According to r²SCAN, beta-Sn in I41/amd (at 2 GPa) has a density of states within about 0.2 eV of the Fermi level of 0.429 states/eV per atom, a mean Fermi velocity of 13.58 10⁵ m/s, a Drude plasma energy (mean over directions) of 9.251 eV, a Drude plasma energy (in the basal plane) of 9.483 eV, a Drude plasma energy (along c) of 8.769 eV and a resistivity times mean free path, ρλ (mean over directions) of 8.474 10⁻¹⁶ Ω m².
At the GGA-PBE level, zinc-blende InP (+1.5% uniaxial deformation along [001]) shows a hole mass (harmonic mean over directions) of 0.085 m_e, an energy relative to the unstrained cell of 1.043 meV/atom and a uniaxial stress, positive in tension of 0.857 GPa. When unstrained InP (F-43m) is measured, the hole mass is 0.56 m_e (300 K).
At the HSE06@PBE level, Y₂O₂S in P3̄m1, No. 164 (lattice parameters set to La₂O₂S values) shows a theoretical band gap of 3.67 eV. As measured, unstrained Y2O2S (P-3m1) has a band gap of 4.8 eV.
At the GGA-PBE level, zinc-blende BP (under uniaxial strain of +1% in the [111] direction, other dimensions fixed) shows a theoretical smallest direct gap of 3.265 eV. In experiments on BP (F-43m), the smallest direct gap is 4.25 eV (film, photo- and electroreflectance).
At the MACE-MPA-0 (machine-learned potential) level, LiInO₂ in I4₁/amd, No. 141 shows a volume of 11.4 Å³/atom.
According to DFT-LDA, TiTa₂NbGe₄ in I4̄m2, No. 119 (remark: doubtful: it includes the strain energy of another functional's geometry) has an energy of formation of -0.17 eV/atom.
According to DFT-LDA, rock-salt TiC (pressure: 6 GPa) has a density of states within about 0.2 eV of the Fermi level of 0.149 states/eV per atom.
At the PET-OMAD-S (machine-learned potential) level, ordered Nb₀.₅Ta₀.₅Mo in Cmmm, No. 65 shows a bulk modulus of 210 GPa.